Calculated properties

We ran PET-OMat-S+D3(BJ) (machine-learned potential) on triclinic ZnAg5Nb2S8 (No. 1) (short dopant–dopant distance) and found that its energy change ΔE on forming the pair from isolated defects is 0.591 eV.

We ran DFT (PBEsol) on LuPtAl (Pnma) and found that its ΔH_f is -1.15 eV per atom.

We ran r2SCAN meta-GGA on a P substitutional on Se (7-fold site) in monoclinic Rb2SrSn2Se4 (No. 12) (substituted fraction x = 1/12) and found that its substitutional energy is 2.31 eV.

When a neutral Al-on-Zr antisite in Zr2Pd9Al (P4/mmm) (24-atom cell, from the pure elements) is calculated with DFT (PBEsol), the defect formation enthalpy ΔH_f is 1.15 eV.

We ran BEEF-vdW on a Bi substitutional on As (site 1 of 3) in trigonal B6PAs3Sb2 (No. 156) (substituted fraction x = 1/12) (remark: doubtful: it includes the strain energy of another functional's geometry) and found that its substitutional energy is 2.19 eV.

Experimentally, undoped MgTiO3 (R-3) has a band gap of 3.7 eV (298 K). We ran DD-RSH-CAM on Br substituting for O in LiNbO3-type MgTiO3 (R3c) (1 in 24) (remark: doubtful) and found that its calculated maximum bandgap in the neighbourhood of the Fermi energy is 3.709 eV.

We ran GAM on orthorhombic Ag3Zn6Ga2BO12 (No. 23) (remark: doubtful: it includes the strain energy of another functional's geometry) and found that its excess enthalpy over a mechanical mixture of I-42m AgZn2BO4 and I-42m AgZn2GaO4 is 10.89 meV atom⁻¹.

When the (110) surface of ScInZnSe3 (Cmcm) (11.2 Å film) is calculated with HISS, the calculated E_g (direct) is 2.729 eV.

When tetragonal Ga2S2Te (No. 109) is calculated with r²SCAN+rVV10, the calculated maximum bandgap in the neighbourhood of the Fermi energy is 2.483 eV and the calculated occupied-unoccupied gap is 2.483 eV.

Experimentally, undoped SrSnO3 (Pnma) has a band gap of 4.1 eV. When a Rh substitutional on Sn in orthorhombic strontium stannate (No. 74) (12.5% Rh substitution) is calculated with DFT (PBEsol), the calculated maximum bandgap in the neighbourhood of the Fermi energy is 1.115 eV and the calculated occupied-unoccupied gap is 0.000 eV.

When a neutral Ag vacancy in Ag6InGa8 (R-3) (30-atom cell) is calculated with r2SCAN meta-GGA, the electronic DOS in a window of about ±0.4 eV centered on the Fermi energy is 0.287 states/eV per atom.

We ran HSE06 hybrid DFT on the (010) surface of SrCa5O6 (C2/m) (10.3 Å film) and found that its mean distance to the closest neighbouring atom is 2.284 Å, its height difference between the highest and lowest nuclei in the film is 8.386 Å and its closest atom–atom distance is 2.247 Å.

When a neutral Te interstitial in Cd3ZnSTe3 (R3m) (32-atom cell, from the pure elements) is calculated with vdW-DF2 (remark: doubtful: it includes the strain energy of another functional's geometry), the defect formation enthalpy ΔH_f is 2.64 eV.

When the (0001) surface of CoAl3 (P63/mmc) (11.2 Å film) is calculated with DFT-LDA (remark: doubtful: it includes the strain energy of another functional's geometry), the E_surf is 1.78 J/m2.

When a (010) slab of orthorhombic BaCu2Si (No. 59) (13.1 Å thick layer) is calculated with r²SCAN+SOC (remark: doubtful: it includes the strain energy of another functional's geometry), the E_surf is 0.93 J/m2.

When a sheet of RhTeBr (C2/m) (3 layers) is calculated with rVV10, the harmonic mean of the directional hole effective masses is 1.241 m₀.